Calculated properties

| Compound | Symmetry | System | Functional | Remark | Enthalpy of formation [eV atom⁻¹] | experimental value |
|---|---|---|---|---|---|---|
| TiTa2WN4 | P3m1 | - | r²SCAN+D3(BJ)-ATM+SOC | - | -1.23 | - |
| MoRu4Ni3 | Pmm2 | - | AM05 | - | 0.11 | - |
| half-Heusler HfRhAs | F-43m | - | r²SCAN | - | -1.08 | - |
| La2Sb | Pnma | - | HSE06 | doubtful: it includes the strain energy of another functional's geometry | -0.99 | La2Sb (I4/mmm): formation enthalpy = -293.8 kJ/mol, or -1.015 eV/atom (300 K, direct-reaction isoperibol calorimetry) |
| SrCa2Pd2 | P4/mbm | - | HSE06 | doubtful: it includes the strain energy of another functional's geometry | -0.60 | - |
| BaZrIr | P4/nmm | - | optB88-vdW | doubtful: it includes the strain energy of another functional's geometry | -0.55 | - |
| VPtSe3Te | Pm | - | r²SCAN+D3(BJ) | - | -0.56 | - |
| Sc4AgZn5 | P4/mmm | - | HSE06 | doubtful: it includes the strain energy of another functional's geometry | -0.33 | - |
| InSbS | C2/m | 2D form, layer count 1 | PET-OMat-S+D3(BJ) (machine-learned potential) | - | -0.22 | - |
| KNa3Nb4O12 | Im-3m | - | AM05 | doubtful: it includes the strain energy of another functional's geometry | -2.56 | - |
| Pb2CdSe3 | P-3m1 | - | mBEEF | doubtful: it includes the strain energy of another functional's geometry | -0.51 | - |
| Sr3Hf2O7 | Ccce | - | MACE-MPA-0 (machine-learned potential) | - | -3.43 | - |
| BaIr2In5 | Immm | - | PBEsol | - | -0.31 | - |
| Zr2PtGeSi | C2/m | - | LDA | doubtful: it includes the strain energy of another functional's geometry | -1.05 | - |
| YGa4 | Imma | - | HSE06 | doubtful: it includes the strain energy of another functional's geometry | -0.46 | - |
| Pd3Ag4 | Immm | - | PBEsol | - | -0.04 | - |
| Ru4Pd2Ni2Si5Ge3 | Cm | - | PET-OMat-S (machine-learned potential) | - | -0.43 | - |
| HfTiSSe3 | Pm | - | rVV10 | - | -1.26 | - |
| MgTiAu4 | Cmmm | - | PBEsol | - | -0.51 | - |
| PtS2Cl2 | C2/m | sheet, 1 layer | LDA | doubtful: it includes the strain energy of another functional's geometry | -0.57 | - |
| CaPt2GaSi | P4/nmm | - | HSE06 | doubtful: it includes the strain energy of another functional's geometry | -1.02 | - |
| AuAl8 | I4/mmm | - | HSE06 | doubtful: it includes the strain energy of another functional's geometry | -0.07 | - |
| Pb3SnTe3S | Cm | - | PET-MAD-S 1.6 (machine-learned potential) | - | -0.48 | - |
| YRh4Ga2Al | R-3m | - | r²SCAN | - | -0.89 | - |
| Pd2Sn3 | P63/mmc | - | HSE06 | doubtful: it includes the strain energy of another functional's geometry | -0.53 | - |
| PdPb2 | I4/mcm | - | r²SCAN | - | -0.23 | - |
| Mg4LaCePtCu | Amm2 | - | LDA | - | -0.35 | - |
| NbMoCo4 | P-3m1 | - | SevenNet-0 (machine-learned potential) | - | -0.12 | - |
| C40 VSi2 | P6222 | - | OFR2 | doubtful: it includes the strain energy of another functional's geometry | -0.44 | formation enthalpy = -112.4 kJ/mol, or -0.3883 eV/atom (powder, high-temperature calorimetry) |
| BaNiSn2 | R-3m | - | r²SCAN | - | -0.49 | - |
| Sc2ZnO4 | Fd-3m | - | r²SCAN | - | -3.19 | - |
| Hg2ZnO3 | Cmc21 | - | r²SCAN | - | -0.70 | - |